Simulation summary

Q: What does DFT (LDA) give for germanium-III?
A: The volume per atom is 20 A^3/atom.
In experiments on Ge (P43212), the volume is 20.45 Å³/atom (diffraction).

Q: What does SevenNet-l3i5 (machine-learned potential) give for AlFeBi2O6 [P4/mmm, No. 123] (at p = 1.5 GPa)?
A: The volume per atom is 11 A^3/atom.

Task: estimate the PET-OMAD-S (machine-learned potential) result for PbSnCuBr6 [P312, No. 149] (at p = 8 GPa).
Answer: volume per atom 25 A^3/atom

Task: estimate the SevenNet-0 (machine-learned potential) result for SnZrPb2O6 [P4/mmm, No. 123].
Answer: volume per atom 14 A^3/atom

Task: estimate the DFT (LDA) result for Bi3AsSeTe5 [Cm, No. 8].
Answer: volume per atom 30 A^3/atom

Q: What does rev-vdW-DF2 give for PbCdTe2 [P-6m2]?
A: The volume per atom is 41 A^3/atom.

Task: estimate the DFT-PBEsol result for 21R-silicon carbide [R3m, No. 160] (under biaxial strain of +2% in the (0001) plane).
Answer: volume per atom 11 A^3/atom
Experiment gives unstrained SiC (P3m1) a volume of 10.35 Å³/atom (diffraction).

Q: What does DFT-PBE give for NbYC2 [R-3m, No. 166]?
A: The volume per atom is 13 A^3/atom.